Task: estimate the GGA-PBE result for LaNi₂Ge₂ in I4/mmm.
Answer: volume 17.6 Å³/atom

Task: estimate the r2SCAN+rVV10 result for CsLi₂CuS₂ in I4/mmm.
Answer: volume 22.2 Å³/atom

Task: estimate the r²SCAN result for Na₂LiPO₄ in Pmn2₁.
Answer: volume 12.1 Å³/atom

Task: estimate the GGA-PBE result for ErRhZn in Pnma.
Answer: volume 18.6 Å³/atom

Q: What does r²SCAN give for NaMn(SO₄)F in C2/c?
A: The volume is 12.4 Å³/atom.

Q: What does r²SCAN give for LaCu₂As₂ in I4/mmm?
A: The volume is 18.7 Å³/atom.

Task: estimate the r²SCAN result for Na₂LiPt₃ in P6₃/mmc.
Answer: volume 17.2 Å³/atom

Task: estimate the GGA-PBE result for ThCo₂Be₂ in I4/mmm.
Answer: volume 13.7 Å³/atom

Q: What does r2SCAN+D4 give for (C₂H₂N₄)(Cl₂) in P1̄?
A: The volume is 14.4 Å³/atom.

Task: estimate the r²SCAN result for UTc₃C in Pm3̄m.
Answer: volume 14.3 Å³/atom

Task: estimate the HSE06+D3 result for SiS₂ in R3.
Answer: volume 23.1 Å³/atom
In the lab, SiS2 (I-42d) shows a volume of 21.34 Å³/atom (diffraction).

Q: What does GGA-PBE give for BaTi₂Sb₂ in I4/mmm?
A: The volume is 27.6 Å³/atom.

Q: What does r²SCAN give for KLiFe₂O₄ in Pc?
A: The volume is 14.4 Å³/atom.

Q: What does r²SCAN give for DyIn3S6 in I41/amd (no spin)?
A: The volume is 24.7 Å³/atom.

Q: What does r2SCAN+D4 give for PNH3Cl3 in Cm?
A: The volume is 16.6 Å³/atom.

Q: What does r²SCAN give for Cu₂MgCo₃O₈ in R3̄m?
A: The volume is 9.5 Å³/atom.

Task: estimate the r2SCAN+U result for LiMnSi2O6 in C2/c.
Answer: volume 10.3 Å³/atom

Q: What does r²SCAN give for InBr in Fm3̄m?
A: The volume is 36.4 Å³/atom.
As measured, InBr (Cmcm) has a volume of 32.67 Å³/atom (diffraction).

Q: What does r2SCAN+D3 give for Li₂ZrS₃ in C2/m?
A: The volume is 17.6 Å³/atom.

Q: What does r²SCAN give for NaMnAlAs₂ in I4̄m2?
A: The volume is 21.9 Å³/atom.

Q: What does r2SCAN+rVV10 give for YWO3N in Pc?
A: The volume is 12.2 Å³/atom.

Q: What does r2SCAN+rVV10 give for rock-salt CdS in Fm-3m?
A: The volume is 20.0 Å³/atom.
In experiments on CdS (F-43m), the volume is 24.81 Å³/atom (diffraction).

Task: estimate the r²SCAN result for Cs₂Ra₂Pt₃ in I2₁3.
Answer: volume 35.3 Å³/atom

Task: estimate the r²SCAN result for Fe2MnSb in Cmcm.
Answer: volume 16.1 Å³/atom